DFT results

B2 Co1 Ni1 in Amm2, (010) slab, film thickness 4.4 Å by GGA-PBE → vacuum work function 4.82 eV
Cl1 Ga1 Te1 in Pnnm, 2D sheet, 2L by PBE+D3 → ionisation energy 6.55 eV
Cr3Ga in Pm-3n, Ge substituting for Ga, 12.5% Ge by GGA-PBE → electronic DOS in a window of about ±0.4 eV centered on the Fermi energy 0.662 states/eV per atom
rock-salt HfN, Sn$_{Hf}$ defect, x_Sn = 25% by GGA-PBEsol → unit-cell parameter a 4.577 Å, ⟨d⟩ from the doped site to its 6 NNs 2.289 Å, per-atom volume change ΔV/V$_0$ 5.933 %
Cd1 P2 Sn1 in P3m1 by GGA-PBEsol → electronic DOS in a window of about ±0.2 eV centered on the Fermi energy 0.165 states/eV per atom, mean magnitude of the group velocity on the Fermi surface 2.969 10⁵ m/s
Mo2 Te8 Ti1 W1 in Pmm2, neutral Ti$_{Mo}$ defect (site 1 of 2), 24 atoms per supercell by LDA → electronic DOS in a window of about ±0.4 eV centered on the Fermi energy 0.654 states/eV per atom
Co1 Mn2 Ni1 Sb2 in R3m, Bi$_{Sb}$ defect (next to 3 Co and 1 Ni), sublattice concentration 1/8 by LDA → electronic DOS in a window of about ±0.4 eV centered on the Fermi energy 0.440 states/eV per atom, spin polarization near the Fermi level 69.74 %, M$_{tot}$ per cell 28.12 Bohr magnetons, maximum spin magnetic moment on a single atom 3.744 Bohr magnetons
LiBiCl2Br2 in Cmmm, sheet, 5 layers by PBE+D3(BJ) → CBM depth below vacuum 4.16 eV
MnP-type NiSi in Pnma, (001) surface, 8.5 Å film by GGA-PBE → electronic DOS in a window of about ±0.2 eV centered on the Fermi energy 0.525 states/eV per atom
Hf1 O2 in P2$_1$2$_1$2, (010) slab, film thickness 10.3 Å by HSEsol → CBM depth below vacuum 1.60 eV [experiment: Hf1 O2 (phase not stated): electron affinity 2.5 eV]
Ge3 N4, (0001)-oriented film, thickness ~8 Å, As replacing the outermost N atoms by PBE+D3 → ionisation energy 5.32 eV
Bi2 S3 Sb2 Te3 in C2/m, 2D sheet, 1-layer by PBE+D3(BJ) → CBM depth below vacuum 4.67 eV
Fe1 Na1 O2 in R$\bar{3}$m, (11$\bar{2}$0) slab, film thickness 5.7 Å by r²SCAN (remark: doubtful) → CBM depth below vacuum 3.64 eV
α-Ga$_2$O$_3$, (0001) slab, film thickness 9.0 Å by BLYP → theoretical direct band gap 2.943 eV [experiment: bulk Ga2O3 (α (corundum), R-3c): smallest direct gap 5.3 eV]
Ga1 In1 S2 in R3m, 2D sheet, 1-layer by r²SCAN+rVV10 (remark: doubtful: it includes the strain energy of another functional's geometry) → E$_f$ -0.69 eV per atom
β-Si3N4 in P63/m, (0001) surface, 7.3 Å film by LAK → theoretical E$_{gap}$ 2.50 eV [experiment: bulk Si3N4 (amorphous): band gap 5.0 eV (298 K)]
Al6 Ta1 Ti1 in P4/mmm, Hf$_{Ta}$ defect, sublattice concentration 1/4 by GGA-PBEsol → electronic DOS in a window of about ±0.4 eV centered on the Fermi energy 0.335 states/eV per atom
Nd2NiO4 in I4/mmm by r²SCAN → electronic DOS in a window of about ±0.4 eV centered on the Fermi energy 0.897 states/eV per atom, spin polarization near the Fermi level 79.80 %, maximum spin magnetic moment on a single atom 2.560 Bohr magnetons [experiment: Nd2NiO4 (low-temperature tetragonal (LTT) Ruddlesden-Popper, P42/ncm): ordered moment 3.2 μB (powder, for Nd, 1.5 K, earlier experiment)]
Cl6 Ni1 Ti1 in R3, 2D sheet, 1-layer by LDA (remark: doubtful: it includes the strain energy of another functional's geometry) → E$_f$ -1.35 eV per atom
Se2 Ta1, 2D sheet by revPBE (remark: doubtful) → electronic DOS in a window of about ±0.4 eV centered on the Fermi energy 0.638 states/eV per atom
Cr2 N5 Ti3 in C2/m, (100) slab, film thickness 12.8 Å by PET-OMat-S (machine-learned potential) → E$_{surf}$ 2.25 J/m2
Ge2 Hf2 Ni1 Pt1 in R3m, (11$\bar{2}$0) slab, film thickness 4.2 Å by GGA-PBE → CBM depth below vacuum 3.80 eV
Re1 S1 Te1 in F$\bar{4}$3m, (001) slab, film thickness 10.2 Å by PET-MAD-S 1.6 (machine-learned potential) → E$_{surf}$ 0.59 J/m2
RhCo in P-6m2, (11-20) surface, 3.9 Å film by GGA-PBEsol → E$_{surf}$ 2.71 J/m2
Al2 Cu1 in C2/m by GGA-PBE → unit-cell parameter a 13.89 Å, unit cell dimension b 2.807 Å, lattice parameter c 4.741 Å, ρ$_{calc}$ 4.439 g/cm^3, average distance from each atom to its closest neighbor 2.629 Å, conventional-cell β 107.9 degrees [experiment: Al2 Cu1 (C16, I4/mcm): density 4.357 g/cm³]
Nb1 P1 in I4$_1$md, neutral v$_{Nb}$ defect, supercell of 36 atoms, under phosphorus-rich conditions by GGA-PBEsol (remark: doubtful) → formation energy 2.61 eV
Al1 As1 Ga1 Sb1 in Cm by rVV10 → theoretical E$_{gap}$ 0.19 eV
Cs1 I3 in Pnma, (010) slab, film thickness 6.8 Å by PBE0@PBE → CBM depth below vacuum 3.28 eV
Ag1 Li1 Se1 in P2$_1$, (100) slab, film thickness 8.2 Å by GGA-PBEsol → ionisation energy 5.07 eV
Hg1 Mg1 S3 Zn1 in P3m1, (11$\bar{2}$0) slab, film thickness 4.0 Å by GGA-PBEsol → average distance from each atom to its closest neighbor 2.285 Å, film thickness t from the outermost nuclear positions 2.504 Å, shortest nearest-neighbor distance 2.178 Å
B2 C1 Lu1 Ni2 in I4/mmm, (100) slab, film thickness 6.9 Å by GGA-PBE → electronic DOS in a window of about ±0.2 eV centered on the Fermi energy 0.528 states/eV per atom
NiH in Fm-3m by r²SCAN → atomic volume 6.2 Å3/atom